According to HSE, BeSe [P63/mmc] (at 8 GPa) has a calculated electronic band gap of 1.0 eV. As measured, BeSe (F-43m) at ambient pressure has a band gap of 4.2 eV.
According to GGA-PBEsol, NiSiP$_{2}$ [P$\bar{4}$m2, No. 115] has a Debye temperature from elastic constants of 447.8 K.
According to r²SCAN, V$_{3}$SbRh$_{12}$ [Im$\bar{3}$m, No. 229] has a lattice constant a of 7.633 Å, a calculated density of 11.27 g cm⁻³ and an avg. NN distance r$_{NN}$ of 2.649 Å.
At the r2SCAN+rVV10 level, TiW$_{2}$NiSi$_{4}$ [Pm, No. 6] (uniaxial [010] strain of +2.4%) shows a V/N of 14 Å^3/atom.
At the r2SCAN+D4 level, C$_{30}$H$_{36}$Br$_{2}$N$_{2}$O$_{4}$ [P$\bar{1}$, No. 2] (under 1 GPa) (remark: doubtful: the cell isn't fully relaxed) shows a V/N of 9 Å^3/atom. Experimentally, C30H36Br2N2O4 (P-1) at ambient pressure has a volume of 9.52 Å³/atom (153 K, diffraction).
At the r²SCAN level, UCo$_{4}$Sn [F$\bar{4}$3m, No. 216] (uniaxially strained by +1.5% along [111], zero transverse strain) shows a N(E) within ~0.2 eV of E$_{F}$ of 1.106 states/eV per atom, a total energy per atom referenced to zero strain of 2.866 meV atom⁻¹ and a uniaxial stress (tension positive) of 4.318 GPa.
At the LDA level, CuMn$_{2}$Se$_{4}$ [C2/m, No. 12] shows a calculated electronic band gap of 0.0 eV.
According to HSE, CrPt$_{3}$Te$_{8}$ [C2/m, No. 12] has a net magnetization of 0.2 Bohr magnetons per atom.
At the r²SCAN level, NiSi [Pmmn] (+5.4% shear strain between [010] and [100]) shows an avg. NN distance r$_{NN}$ of 2.318 Å, a distance from silicon to the closest atom in its first coordination shell of 2.318 Å and a longest Si bond length in the first coordination shell of 2.429 Å.
At the BEEF-vdW level, CoNiAg$_{2}$Al$_{6}$ [Amm2, No. 38] shows a calculated electronic band gap of 0.0 eV.
At the PET-OMat-S (machine-learned potential) level, U$_{2}$NiHgSn$_{2}$ [P$\bar{6}$m2, No. 187] shows an E$_{form}$ of 0.0 eV atom⁻¹.
At the r2SCAN+D3(BJ) level, TiTaS$_{2}$Se$_{2}$ [C2/m, No. 12] shows a ⟨d$_{NN}$⟩ (Ti site, 6-fold coordination) of 2.512 Å.
According to HSE, Zr$_{4}$Pt$_{4}$SnGeSi$_{2}$ [Pm, No. 6] (uniaxial [001] strain of +1.2%) has a calculated electronic band gap of 1.5 eV.
According to MACE-MPA-0 (machine-learned potential), CuBaOH [P4/nmm, No. 129] has a lowest zone-center optical phonon frequency (negative if imaginary) of -561.0 cm^-1.
At the HSE12s level, In$_{2}$PSb [P3m1, No. 156] shows a calculated electronic band gap of 0.0 eV.
At the optB88-vdW level, Au6Sn2Bi3Sb [Amm2] shows a N(E) within ~0.4 eV of E$_{F}$ of 0.439 states/eV per atom.
At the GGA-PBEsol level, CdZn2Se3 [P3m1] (remark: without LO-TO splitting) shows a highest Γ-point phonon frequency of 227 cm^-1.
At the r2SCAN+rVV10 level, Si4H8N2S2 [C2/c] (-1% biaxial strain in the (100) plane) shows a m$_{h}$* (harmonic average over directions) of 4.054 m0, a total energy per atom referenced to zero strain of 0.159 meV atom⁻¹ and an average of the two in-plane principal stresses (tension taken as positive) of -0.186 GPa.
According to MS0, BaSrCrSnO$_{6}$ [F$\bar{4}$3m, No. 216] (biaxially strained by +3% in the (001) plane, cell otherwise fixed) has a N(E) within ~0.2 eV of E$_{F}$ of 0.373 states/eV per atom, a near-E$_{F}$ spin polarization of 99.70 % and a max. atomic spin moment m$_{s}$ of 2.114 μ_B.
According to PET-OMat-S (machine-learned potential), FeSeO [P2$_{1}$/c, No. 14] has a modulus of rigidity (Hill average) of 29.00 GPa, an E$_{Hill}$ of 76.36 GPa, a VRH Poisson's ratio of 0.317, a longitudinal sound speed in the polycrystalline material of 4.533 km s⁻¹, an aggregate shear-wave velocity V$_{S}$ of 2.348 km s⁻¹ and a Debye temperature from elastic constants of 311.4 K.
At the SevenNet-l3i5 (machine-learned potential) level, Ca$_{2}$SrCuO$_{4}$ [Cmmm, No. 65] (remark: without LO-TO splitting) shows a highest Γ-point phonon frequency of 723 cm^-1.
According to r2SCAN+rVV10, Sc$_{2}$InTe [R3m, No. 160] has a N(E) within ~0.2 eV of E$_{F}$ of 0.735 states/eV per atom and a Fermi velocity averaged over the Fermi surface of 2.766 10⁵ m/s.
At the LDA level, rocksalt HgO (I4/mmm before relaxation) shows a reflectance at 589 nm of 31.88 %, a refractive index at 589 nm of 2.973, an imaginary part of the refractive index at 589 nm of 1.294, a refractive index at 193 nm of 1.478 and an imaginary part of the refractive index at 193 nm of 1.520. Experiment gives HgO (yellow, Pnma) a refractive index of 2.37.
According to GGA-PBEsol, Gd$_{2}$CN$_{2}$O$_{2}$ [P$\bar{3}$m1, No. 164] (-1.6% (0001) biaxial strain) has a lattice constant a of 3.694 Å, a lattice parameter c of 8.271 Å, a calculated density of 6.565 g cm⁻³, an avg. NN distance r$_{NN}$ of 1.802 Å, a distance from gadolinium to the closest atom in its first coordination shell of 2.228 Å and a longest Gd bond length in the first coordination shell of 2.560 Å. As measured, unstrained Gd2CN2O2 (P-3m1) has a = 3.781 Å (powder X-ray diffraction).
At the PET-OMat-S (machine-learned potential) level, V$_{11}$Ir [Immm, No. 71] shows a bulk modulus B$_{0}$ of 191 GPa.
At the LDA+U level, SrPbCu4O6 [C2/m] shows a calculated electronic band gap of 0.0 eV.
At the LC-ωPBE level, PF$_{3}$ [Ama2, No. 40] (+1.5% (100) biaxial strain) shows a calculated smallest direct gap of 13.43 eV.
According to HSE, Mn3FePdNi3 [P4mm] has a net magnetization of 2.2 Bohr magnetons per atom.
According to GGA-PBEsol, FeTi2Si2 [C2/m] (-1% biaxial strain in the (001) plane) has a V/N of 14 Å^3/atom.
At the MACE-MPA-0 (machine-learned potential) level, HfPdAu$_{6}$ [C2, No. 5] shows a bulk modulus B$_{0}$ of 146 GPa.
At the LDA (VWN) level, Pt$_{2}$In [P6$_{3}$/mmc, No. 194] (+2% (0001) biaxial strain) shows a calculated electronic band gap of 0.0 eV.
According to r²SCAN, Na2LiCa6N3Te3 [C2/m] has an average first-shell bond length around the Te site of 3.359 Å.